DFT results

Experimentally, unstrained W0.5Mo0.5Se2 (alloy, P63/mmc) has a smallest direct gap of 1.6 eV (80 K, reflectance). According to GLLB-SC, hexagonal ordered W0.5Mo0.5Se2 in P-6m2 (-0.75% (0001) biaxial strain) has a calculated lowest direct band-gap energy E_dir of 1.741 eV.
When PbSnO3 (Fd-3m) is measured, the band gap is 2.8 eV (powder, UV-vis diffuse reflectance). According to GW (G₀W₀@PBE), orthorhombic PbSnO3 in Amm2 has a calculated lowest direct band-gap energy E_dir of 3.111 eV.
According to GLLB-SC, NaZnHBr2 in Pmmm (at 5 GPa) has a calculated lowest direct band-gap energy E_dir of 3.521 eV.
At the HSE06@PBE level, orthorhombic CsCdClI2 in Pmmm (+0.5% (010) biaxial strain) shows a calculated lowest direct band-gap energy E_dir of 2.597 eV.
Experiment gives CaCl2 (Pnnm) a band gap of 10.5 eV (single crystal, XPS and quantum yield). At the DFT-PBEsol level, orthorhombic CaCl2 in Pnnm shows a calculated lowest direct band-gap energy E_dir of 5.398 eV.
In experiments on unstrained AlSb (zincblende, F-43m), the smallest direct gap is 2.39 eV (at zone centre, extrapolated to 0 K). According to DFT (LDA), AlSb (+3% biaxial (001) strain at constant perpendicular cell length) has a calculated lowest direct band-gap energy E_dir of 0.972 eV.
When unstrained GaAs (cubic, F-43m) is measured, the band gap is 1.42 eV (direct). At the PBE0@PBE level, GaAs (+6.75% [110]/[001] shear strain) shows a calculated lowest direct band-gap energy E_dir of 1.078 eV.
According to PBE+D3(BJ), anti-K2NiF4-type Ca4Bi2O (uniaxial strain ∥ [001]: -1.5%) has a calculated lowest direct band-gap energy E_dir of 1.037 eV.
According to HSEsol, hexagonal ordered Ge0.75Si0.25 in P63mc (-1.6% (0001) biaxial strain) has a calculated lowest direct band-gap energy E_dir of 1.081 eV.
Experimentally, MgSiN2 (Pna21) has a smallest direct gap of 6.35 eV (film, optical transmittance). According to GW (G₀W₀@PBE), trigonal MgSiN2 in P3m1 has a calculated lowest direct band-gap energy E_dir of 3.009 eV.
According to PW91+U, monoclinic ZnSiO3 in Cm has a calculated lowest direct band-gap energy E_dir of 1.399 eV.
Experiment gives unstrained CrO3 (Ama2) an optical gap of 2.0 eV. According to r2SCAN+rVV10, orthorhombic CrO3 in Ama2 (-3.6% biaxial (001) strain at constant perpendicular cell length) has a calculated lowest direct band-gap energy E_dir of 2.150 eV.
Experiment gives In0.5Al0.5P (zincblende random alloy, F-43m) a smallest direct gap of 2.6 eV (film, low-temperature optical absorption). At the PBEsol0 level, InAlP2 in P-4m2 (-1.5% biaxial strain in the (001) plane) shows a calculated lowest direct band-gap energy E_dir of 3.218 eV.
At the HSE06@PBE level, monoclinic In4Ga3AlN8 in Pm shows a calculated lowest direct band-gap energy E_dir of 1.381 eV.
Experiment gives LaOI (P4/nmm) a band gap of 4.82 eV (powder, diffuse reflectance). At the HSE06@PBE level, tetragonal LaOI in P4/nmm shows a calculated lowest direct band-gap energy E_dir of 5.053 eV.
According to revPBE, monoclinic Sn2Ge2SSe3 in Pm (+3% (001) biaxial strain) has a calculated lowest direct band-gap energy E_dir of 1.122 eV.
At the DFT (r2SCAN) level, orthorhombic NaLaSn2O6 in Imm2 shows a calculated lowest direct band-gap energy E_dir of 2.943 eV.
At the PBE0@PBE level, tetragonal Zn4SnSiO8 in I-4 (lattice fixed to that of Zn4GeSiO8) shows a calculated lowest direct band-gap energy E_dir of 4.615 eV.
In experiments on unstrained SiC (cubic, F-43m), the smallest direct gap is 6.0 eV (300 K). According to mBJ, 15R-SiC (+1% biaxial (0001) strain at constant perpendicular cell length) has a calculated lowest direct band-gap energy E_dir of 4.223 eV.
At the DFT-PBE level, orthorhombic SnSi2Ge3 in Imm2 (-2.4% (001) biaxial strain) (remark: doubtful: the gap is so narrow that the bands may be crossed or inverted) shows a calculated lowest direct band-gap energy E_dir of 0.409 eV.
At the DFT-PBE level, K4P3Br3 in Cm (at 1.5 GPa) shows a calculated lowest direct band-gap energy E_dir of 1.561 eV.
At the revTPSS level, tetragonal Na2Hf2O5 in P4/mmm shows a calculated lowest direct band-gap energy E_dir of 2.598 eV.
At the DFT-PBE level, half-Heusler LiZnP shows a calculated lowest direct band-gap energy E_dir of 1.492 eV.
According to MS2, trigonal Mo2SSeTe2 in P3m1 (+1% (0001) biaxial strain) (remark: doubtful: the gap is so narrow that the bands may be crossed or inverted) has a calculated lowest direct band-gap energy E_dir of 0.080 eV.
At the DFT-PBEsol level, monoclinic Sc2InGaO6 in Cm shows a calculated lowest direct band-gap energy E_dir of 3.073 eV.
According to r2SCAN+D3(BJ), cubic perovskite BiAlO3 in Pm-3m has a calculated lowest direct band-gap energy E_dir of 2.390 eV.
When Si (diamond, Fd-3m) is measured, the smallest direct gap is 3.4 eV (approximate). At the DFT-PBEsol level, hexagonal diamond Si in P63/mmc shows a calculated lowest direct band-gap energy E_dir of 0.961 eV.
According to PBE0@PBE, orthorhombic ordered Ga0.75Al0.25P in Amm2 (+2% (001) biaxial strain) has a calculated lowest direct band-gap energy E_dir of 2.845 eV.
According to WC, rhombohedral ordered In0.4Sc0.6N in R-3m has a calculated lowest direct band-gap energy E_dir of 1.174 eV.
In the lab, La2O3 (C-form, Ia-3) shows an optical gap of 5.6 eV (film, onset of strong absorption, UV absorption edge). According to HSE03, hexagonal La2O3 has a calculated lowest direct band-gap energy E_dir of 5.250 eV.
According to hybrid DFT (HSE06), hexagonal AlBN2 in P-6m2 has a calculated lowest direct band-gap energy E_dir of 3.683 eV.
According to DFT (r2SCAN), monoclinic RbBiO2 in C2/c has a calculated lowest direct band-gap energy E_dir of 2.487 eV.